1. monoclinic tin(IV) oxide in #12: DFT-r2SCAN (remark: without LO-TO splitting) top zone-centre optical mode 756 cm-1 [experiment: SnO2 (P42/mnm): highest zone-centre phonon 781 cm⁻¹ (Raman)]
2. orthorhombic IrAl5 in #47, +2.4% (010) biaxial strain, out-of-plane dimension fixed: HISS (remark: without LO-TO splitting) top zone-centre optical mode 399 cm-1
3. tetragonal HfNi2P2 in #139: HSEsol (remark: without LO-TO splitting) top zone-centre optical mode 522 cm-1
4. GeS2 in P3121, +1.5% biaxial strain in the (0001) plane: optB88-vdW (remark: without LO-TO splitting) top zone-centre optical mode 371 cm-1
5. cubic KRbNaBiF6 in #216: DFT-r2SCAN (remark: without LO-TO splitting) top zone-centre optical mode 488 cm-1
6. CdI2-type silicon(IV) sulfide, uniaxial [11-20] strain of +1%: r²SCAN+D3(BJ) (remark: without LO-TO splitting) top zone-centre optical mode 574 cm-1 [experiment: unstrained SiS2 (bulk chain structure of edge-sharing tetrahedra, Ibam): highest zone-centre phonon 630 cm⁻¹ (Raman)]
7. trigonal BSeF in #156: rev-vdW-DF2 (remark: without LO-TO splitting) top zone-centre optical mode 1178 cm-1
8. trigonal Ti2PtS4Se2 in #156: rVV10 (remark: without LO-TO splitting) top zone-centre optical mode 339 cm-1
9. tetragonal CdZnSnSe4 in #82, under biaxial strain of +2% in the (001) plane: r²SCAN+D3(BJ) (remark: without LO-TO splitting) top zone-centre optical mode 241 cm-1
10. tetragonal LaInAl2N4 in #82: DFT-r2SCAN (remark: without LO-TO splitting) top zone-centre optical mode 696 cm-1
11. rhombohedral ScGeSbSe4 in #160: DFT (LDA) (remark: without LO-TO splitting) top zone-centre optical mode 278 cm-1
12. tetragonal YNi2SiP in #107: DFT-PBEsol (remark: without LO-TO splitting) top zone-centre optical mode 419 cm-1
13. hexagonal Sc3CoAl3Ga2 in #189: DFT-PBEsol (remark: without LO-TO splitting) top zone-centre optical mode 380 cm-1
14. tetragonal Li2ZnSiTe4 in #121: DFT-r2SCAN (remark: without LO-TO splitting) top zone-centre optical mode 380 cm-1
15. monoclinic Ag2TlInI4 in #10: DFT-r2SCAN (remark: without LO-TO splitting) top zone-centre optical mode 94 cm-1
16. Au4AgSn3 in Pmm2: DFT-HSE06 (remark: without LO-TO splitting) top zone-centre optical mode 169 cm-1
17. CsLaSe2 in P-3m1: DFT-r2SCAN (remark: without LO-TO splitting) top zone-centre optical mode 163 cm-1
18. rhombohedral Ga4C3 in #166, in the Al4C3 lattice: MACE-MPA-0 (machine-learned potential) (remark: without LO-TO splitting) top zone-centre optical mode 636 cm-1
19. orthorhombic YRhIn2 in #63: DFT-PBEsol (remark: without LO-TO splitting) top zone-centre optical mode 184 cm-1
20. orthorhombic ScPb in #63: HISS (remark: without LO-TO splitting) top zone-centre optical mode 214 cm-1
21. HfTaGaC in P-3m1, +1% biaxial strain in the (11-20) plane, other dimensions held: DFT-PBEsol (remark: without LO-TO splitting) top zone-centre optical mode 657 cm-1
22. tetragonal Ca2IrInN in #123: DFT-HSE06 (remark: without LO-TO splitting) top zone-centre optical mode 792 cm-1
23. FeAuF6 in R-3: DFT-HSE06 (remark: without LO-TO splitting) top zone-centre optical mode 589 cm-1
24. tetragonal caesium tetrachlorozincate in #139: DFT-PBEsol (remark: without LO-TO splitting) top zone-centre optical mode 230 cm-1
25. tetragonal ZrIn2Ga in #139, under an applied pressure of 1 GPa: DFT-PBEsol (remark: without LO-TO splitting) top zone-centre optical mode 195 cm-1
26. MnSi2 in Fm-3m: MACE-MPA-0 (machine-learned potential) (remark: without LO-TO splitting) top zone-centre optical mode 170 cm-1
27. monoclinic BiSbSTeSe in #8, under biaxial strain of +2% in the (100) plane: r²SCAN+D3(BJ) (remark: without LO-TO splitting) top zone-centre optical mode 224 cm-1
28. Ga2PSb in R3m: MACE-MPA-0+D3(BJ) (machine-learned potential) (remark: without LO-TO splitting) top zone-centre optical mode 366 cm-1
29. cubic Pd2AgZn in #225: DFT-r2SCAN (remark: without LO-TO splitting) top zone-centre optical mode 196 cm-1
30. monoclinic BaNi2Ga2 in #12: MACE-MPA-0 (machine-learned potential) (remark: without LO-TO splitting) top zone-centre optical mode 238 cm-1
31. orthorhombic CsAlSeS in #40: DFT-r2SCAN (remark: without LO-TO splitting) top zone-centre optical mode 501 cm-1
32. tetragonal Mg2SSe in #115, under biaxial strain of +1% in the (100) plane: DFT-r2SCAN (remark: without LO-TO splitting) top zone-centre optical mode 332 cm-1